Calculated properties

DFT-PBEsol run on tetragonal hafnium oxide, -1.2% biaxial strain parallel to (001) finished: perpendicular strain ε⊥ along the (001) normal = 0.546 %
DFT-PBEsol run on sodium manganese dioxide (space group P2/c, no. 13), (010) in-plane biaxial strain of -2.4%, no out-of-plane cell relaxation finished: average nearest-neighbour interatomic distance = 1.996 Å, minimum first-shell distance around Na = 2.299 Å, longest Na–neighbour distance in the first coordination sphere = 2.350 Å
MACE-MPA-0+D3(BJ) (machine-learned potential) run on Li2PTaO6 (space group R3, no. 146) finished: elastic stiffness constant C44 = 28.91 GPa, ν (Hill average) = 0.268, polycrystalline longitudinal sound velocity = 5.445 km/s, aggregate shear-wave velocity VS = 3.067 km/s, elastic-constant Debye temperature TD = 478.9 K
HSE06@PBE run on WSSe (space group P-6m2, no. 187) (remark: doubtful: the step to a band edge, which was taken from another method's bands, may not hold here) finished: calculated energy band gap = 1.30 eV [experiment: WSSe (P3m1): optical gap = 1.89 eV (film, 1 layer, 4 K, reflectance contrast and photoluminescence)]
DFT-PBEsol run on nickel phosphorus trisulfide, 2D sheet (remark: doubtful) finished: workfunction = 5.06 eV
PET-OMat-S (machine-learned potential) run on 51R-silicon carbide finished: V/N = 10.5 Å3/atom [experiment: volume = 10.34 Å³/atom (51-layer polytype, diffraction)]
DFT (LDA) run on GaAl2As3 (space group Cmcm, no. 63), pressure: 6 GPa finished: average DOS within approximately ±0.4 eV of the Fermi level = 0.397 states/eV per atom
DFT-r2SCAN run on BaSrPb2O6 (space group Fm-3m, no. 225) finished: calculated energy band gap = 0.00 eV
DFT-PBEsol run on K2Au3 (space group Immm, no. 71) finished: average DOS within approximately ±0.2 eV of the Fermi level = 0.208 states/eV per atom
DFT-PBEsol run on Mn3BN3 (space group P4/mmm, no. 123) finished: crystal density = 6.149 g/cm3, average nearest-neighbour interatomic distance = 1.761 Å, unit-cell edge length a = 2.931 Å, c lattice constant = 6.843 Å, mean radius of the first coordination shell around the manganese site = 2.056 Å
PBE0@PBE run on spinel CdIn2O4 (space group Fd-3m), +1.5% uniaxial strain along [110] finished: calculated lowest direct band-gap energy E_dir = 3.022 eV
PBEsol+D3(BJ) run on KBaF3 (space group Pm-3m, no. 221) finished: conduction-band effective mass = 0.46 m_0
WC run on RuCo4Si10 (space group C2/m, no. 12), pressure: 4 GPa finished: V/N = 12.7 Å3/atom
PET-OMAD-S (machine-learned potential) run on ordered Mg0.5Hg0.5S (space group R3m, no. 160) finished: bulk modulus K = 57 GPa
MACE-MPA-0 (machine-learned potential) run on calcite-type magnesium carbonate, +1.5% biaxial strain parallel to (11-20) finished: energy relative to the unstrained structure = 2.750 meV atom⁻¹, average of the two in-plane principal stresses (tension taken as positive) = 2.916 GPa
HSEsol run on ordered Ge1.5Si1.5N4 (space group P-6, no. 174), pressure: 10 GPa finished: calculated lowest direct band-gap energy E_dir = 4.851 eV
DFT-PBEsol run on Cd3HgS2Se2 (space group Pmm2), +1.5% biaxial strain in the (100) plane finished: V/N = 26.9 Å3/atom
PBEsol+SOC run on sulfur (space group Pm-3m, no. 221) finished: calculated energy band gap = 0.00 eV [experiment: S (orthorhombic, Fddd): band gap = 2.6 eV]
DFT-r2SCAN run on LaYAl2O6 (space group I-42m, no. 121), uniaxial [100] strain of +0.8% finished: conduction-band effective mass = 0.64 m_0
DFT-PBE run on PdB3P3 (space group Amm2) finished: E_form = 0.09 eV atom⁻¹
PET-OMat-S (machine-learned potential) run on AuGaPAs (space group Pmm2) (remark: without LO-TO splitting) finished: highest Γ-point phonon frequency = 327 cm⁻¹
SevenNet-l3i5 (machine-learned potential) run on RbLaHf2S6 (space group P4/mmm, no. 123) finished: min. optical phonon freq. at Γ (imag. as negative) = -86.77 cm⁻¹
LAK run on CdSn3O4, sheet finished: harmonic mean of the directional hole effective masses = 5.204 m_0
DFT-r2SCAN run on gallium bismuthide (space group F-43m, no. 216), fixed GaSb cell (remark: doubtful) finished: average DOS within approximately ±0.2 eV of the Fermi level = 0.029 states/eV per atom
AM05 run on Cu2GaInO4 (space group P-3m1, no. 164) finished: E_form = -1.19 eV atom⁻¹
DFT-r2SCAN run on CuSiSb2 (space group P4/mmm, no. 123) (remark: doubtful: it includes the strain energy of another functional's geometry) finished: E_form = 0.58 eV atom⁻¹
DFT (LDA) run on Si2GeSn (space group P-4m2), +0.5% biaxial strain in the (110) plane finished: energy relative to the unstrained structure = 0.454 meV atom⁻¹, average of the two in-plane principal stresses (tension taken as positive) = 0.636 GPa
DFT (LDA) run on ScInO3 (space group R-3, no. 148) finished: calculated energy band gap = 2.92 eV
HSE06@PBE run on delafossite AgAlO2 (space group R-3m), -1.2% uniaxial strain along [0001] finished: calculated energy band gap = 2.95 eV [experiment: unstrained AgAlO2 (R-3m): optical gap = 3.6 eV (powder, diffuse reflectance)]
DFT-PBEsol run on TaCo2 (space group Fd-3m, no. 227), +0.5% biaxial strain parallel to (111) finished: magnetization M = 0.22 μ_B/atom
DFT-PBE run on tungsten diselenide, 2D sheet finished: electron affinity (EA) = 3.55 eV
PET-MAD-S 1.6 (machine-learned potential) run on Ta2WCN2 (space group Pm), +1.2% biaxial strain in the (010) plane finished: energy relative to the unstrained structure = 6.037 meV atom⁻¹, average of the two in-plane principal stresses (tension taken as positive) = 7.273 GPa